DFT results

We ran OFR2 on tetragonal Li₃UO₄ (space group I4/mmm, #139) (uniaxial [100] strain of +3%) and found that its magnetic moment is 0.12 μB per atom.
We ran hybrid DFT (HSE06) on tetragonal PdNi₂Ga (space group P4/mmm, #123) (remark: doubtful: it relaxed to a cell whose proportions differ from the given one's by over 8%) and found that its magnetic moment is 0.32 μB per atom.
When cubic ScNbFe₄ (space group F4̄3m, #216) is calculated with DFT (r2SCAN), the magnetic moment is 1.19 μB per atom. When Sc0.5Nb0.5Fe2 (alloy, P63/mmc) is measured, the saturation moment per atom is 0.1433 μB (4 K, magnetometry).
When orthorhombic Fe₂Pd₄CuPt (space group Cmmm, #65) (at 12 GPa) is calculated with AM05, the magnetic moment is 0.94 μB per atom.
We ran DFT-LDA on monoclinic CoPtCu₁₀ (space group C2/m, #12) (at 6 GPa) and found that its magnetic moment is 0.09 μB per atom.
We ran hybrid DFT (HSE06) on orthorhombic Mn₂Co₃Al (space group Cmmm, #65) (+0.75% equibiaxial strain in (100)) and found that its magnetic moment is 2.08 μB per atom.
When tetragonal Ba₂SrRuO₆ (space group I4/m, #87) is calculated with SOGGA11 (remark: not the ground state), the magnetic moment is 0.20 μB per atom.
When monoclinic CoGe₂I₆ (space group C2/m, #12) is calculated with DFT (PBEsol), the magnetic moment is 0.33 μB per atom.
When tetragonal NdFeSi₃ (space group I4mm, #107) is calculated with PBEsol+SOC, the magnetic moment is 0.60 μB per atom.
We ran HSE06+D3(BJ) on trigonal ZrVBr₆ (space group P3̄1m, #162) and found that its magnetic moment is 0.00 μB per atom.
When rhombohedral CoPbF₆ (space group R3̄, #148) is calculated with hybrid DFT (HSE06), the magnetic moment is 0.38 μB per atom.
We ran r2SCAN+rVV10 on CsLiMnTe2 (space group I-4m2) (remark: not the ground state) and found that its magnetic moment is 1.00 μB per atom.